DFT results

With LAK, we obtain for rhombohedral MnCoFe₂ (R-3m) a density of states within about 0.2 eV of the Fermi level of 0.579 states/eV per atom, a mean Fermi velocity of 4.314 10⁵ m/s, a spin polarisation near the Fermi level of -31.91 % and a largest spin moment on one atom of 2.795 μB.
With DFT-PBE, we obtain for triclinic lutetium tantalate (P1) an energy of formation of -3.14 eV/atom.
With DFT-PBEsol, we obtain for WMoS6 (P4/mmm) (at 4 GPa) a lattice constant a of 4.576 Å, a lattice constant c of 9.158 Å, a density of 4.088 g/cm³, a mean distance to the nearest neighbour of 2.287 Å and a mean distance from the S site to its 2 nearest neighbours of 2.289 Å.
Experiment gives CsCoCl3 (P63/mmc) a volume of 27.09 Å³/atom (diffraction). With PET-OMat-S (machine-learned potential), we obtain for hexagonal cesium cobalt trichloride (P6₃/mmc) a volume of 28.5 Å³/atom.
With DFT-r2SCAN, we obtain for tetragonal tungsten digermanide (I4/mmm) a density of states within about 0.2 eV of the Fermi level of 0.203 states/eV per atom and a mean Fermi velocity of 4.722 10⁵ m/s.
Calculations on tetragonal AlScBi₂O₆ (P4/mmm) (at 16 GPa) with TPSS (remark: doubtful) yield a hole mass (harmonic mean over directions) of 1.272 m_e.
In experiments on Si0.5Ge0.5 (diamond-type random alloy, Fd-3m), the highest zone-centre phonon is 490 cm⁻¹ (film, 300 K, Raman scattering). Calculations on rhombohedral SiGe (R3m) with DFT-PBEsol (remark: without LO-TO splitting) yield a top optical phonon of 475 cm-1.
With DFT-PBEsol, we obtain for rhombohedral InLa₂ScO₆ (R3) a volume of 13.7 Å³/atom.
Calculations on orthorhombic GeSi₂O₆ (C222) (at 3 GPa) with PBE0@PBE yield a calculated band gap of 7.47 eV.
Calculations on tetragonal ZnPbTe₂ (P-4m2) with PBEsol+U (remark: doubtful: the cell is unstable against strain in DFT) yield an elastic constant C11 of 46.77 GPa, an elastic constant C12 of 21.35 GPa, an elastic constant C13 of 34.37 GPa, an elastic constant C33 of 62.18 GPa and an elastic constant C44 of -17.65 GPa.
Calculations on tetragonal V₃HfO₈ (P-4m2) with DFT-PBE (remark: doubtful) yield a largest spin moment on one atom of 1.112 μB.
Calculations on CdZn2SeTe2 (Cm) with DFT-PBEsol yield an elastic Debye temperature of 209.9 K.
Calculations on Pd3Rh3SbBi5 (Cm) (+2.4% uniaxial strain along [010], other dimensions held) with DFT-PBE yield a mean distance to the nearest neighbour of 2.789 Å, a shortest distance from Rh to its first shell of neighbours of 2.739 Å and a longest distance from Rh to its first shell of neighbours of 2.951 Å.
With DFT-PBE, we obtain for a sheet of MoReS4 (+1% uniaxial strain along a shortest lattice vector) a work function of 4.30 eV.
Calculations on Mo3Ru6Ni (P3m1) with DFT-PBEsol yield a calculated band gap of 0.00 eV.
With DFT-PBE, we obtain for orthorhombic Al₄PAs₃ (Pmm2) a mean electron mass of 0.30 m_e.
Calculations on HfTiZr2O8 (P-42m) (+1.5% uniaxial strain along [001]) with DFT-PBEsol yield a calculated smallest direct gap of 3.459 eV.
Calculations on rhombohedral AlBiScLaO₆ (R3) (-3.6% uniaxial strain parallel to [1-100]) with revPBE yield a calculated band gap of 2.47 eV.
Calculations on zinc telluride ((110)-plane biaxial strain: -1%) with bond-order (force field) yield an energy relative to the unstrained cell of 1.583 meV/atom and a mean in-plane stress, positive in tension of -0.923 GPa.
Calculations on an isolated sheet of aluminum nitride (+1.6% equibiaxial in-plane strain) with rev-vdW-DF2 yield a lowest optical phonon at the zone centre (negative if imaginary) of 430.2 cm⁻¹.
Calculations on TlTi5Se8 (C2/m) (at 1 GPa) with DFT-PBE yield a longest distance from Tl to its first shell of neighbours of 3.555 Å and a change in volume of -1.854 %.
Calculations on monoclinic HZO (Pc) (+1.6% uniaxial strain parallel to [010]) with HSE06@PBE yield a calculated smallest direct gap of 6.255 eV.
With DFT-PBE, we obtain for monoclinic Al₂GaAs₂P (Cm) a lattice constant a of 13.27 Å, a lattice constant b of 4.002 Å, a lattice constant c of 5.654 Å, a density of 3.724 g/cm³, a mean distance to the nearest neighbour of 2.420 Å and a β of the conventional cell of 115.2 °.
Calculations on In6GaN2As5 (R3m) with PET-MAD-S 1.6 (machine-learned potential) yield a lowest optical phonon at the zone centre (negative if imaginary) of 26.01 cm⁻¹.